Experiment gives BN (F-43m) an electronic permittivity of 4.5. With r²SCAN, we obtain for zinc-blende BN a r2SCAN high-frequency relative permittivity of 4.45. Calculations on RaBaZnN2 in P4/mmm with r²SCAN yield a r2SCAN high-frequency relative permittivity of 6.39. Calculations on trigonal BaSrNH in P3m1 with r²SCAN yield a r2SCAN high-frequency relative permittivity of 5.97. Calculations on cubic BeF2 in I-43m with r²SCAN yield a r2SCAN high-frequency relative permittivity of 1.54. Calculations on ZnSiO3 ilmenite with r²SCAN yield a r2SCAN high-frequency relative permittivity of 3.54. Calculations on monoclinic Cs2HI3Cl2 in C2/m with r²SCAN yield a r2SCAN high-frequency relative permittivity of 3.40. With r²SCAN, we obtain for LaPSeS3 in P21/c a r2SCAN high-frequency relative permittivity of 5.59. With r²SCAN, we obtain for NaGaTe2 in Fdd2 a r2SCAN high-frequency relative permittivity of 6.61. With r²SCAN, we obtain for rhombohedral Zn3TeO6 in R3 a r2SCAN high-frequency relative permittivity of 4.24. Calculations on monoclinic Cs2SnICl3 in Cm with r²SCAN yield a r2SCAN high-frequency relative permittivity of 3.60. Calculations on trigonal CsTlO in P3m1 with r²SCAN yield a r2SCAN high-frequency relative permittivity of 5.40. Calculations on monoclinic NiP2 with r²SCAN yield a r2SCAN high-frequency relative permittivity of 21.81. With r²SCAN, we obtain for monoclinic Rb2CO3 in P21/c a r2SCAN high-frequency relative permittivity of 2.40. Calculations on orthorhombic PbBeO2 in C2221 with r²SCAN yield a r2SCAN high-frequency relative permittivity of 5.04. Calculations on monoclinic PtHf2N2I4 in C2/m with r²SCAN yield a r2SCAN high-frequency relative permittivity of 5.76. Calculations on trigonal SrMg2Sb2 in P-3m1 with r²SCAN yield a r2SCAN high-frequency relative permittivity of 8.48. With r²SCAN, we obtain for tetragonal LiBe2AlS4 in I-4 a r2SCAN high-frequency relative permittivity of 4.55. Experiment gives MgO (Fm-3m) an electronic permittivity of 2.95 (square of refractive index). Calculations on MgO in Fm-3m with r²SCAN yield a r2SCAN high-frequency relative permittivity of 3.00. With r²SCAN, we obtain for trigonal MgBr2 in P-3m1 a r2SCAN high-frequency relative permittivity of 3.22. Calculations on triclinic NaSbBr3F in P-1 with r²SCAN yield a r2SCAN high-frequency relative permittivity of 3.70. With r²SCAN, we obtain for NaSbO2 in C2/c a r2SCAN high-frequency relative permittivity of 4.08. With r²SCAN, we obtain for RbSbF6 in R-3 a r2SCAN high-frequency relative permittivity of 2.00. With r²SCAN, we obtain for monoclinic BeGeO3 in C2/m a r2SCAN high-frequency relative permittivity of 3.52. With r²SCAN, we obtain for cubic PtN2 in Pa-3 a r2SCAN high-frequency relative permittivity of 17.88.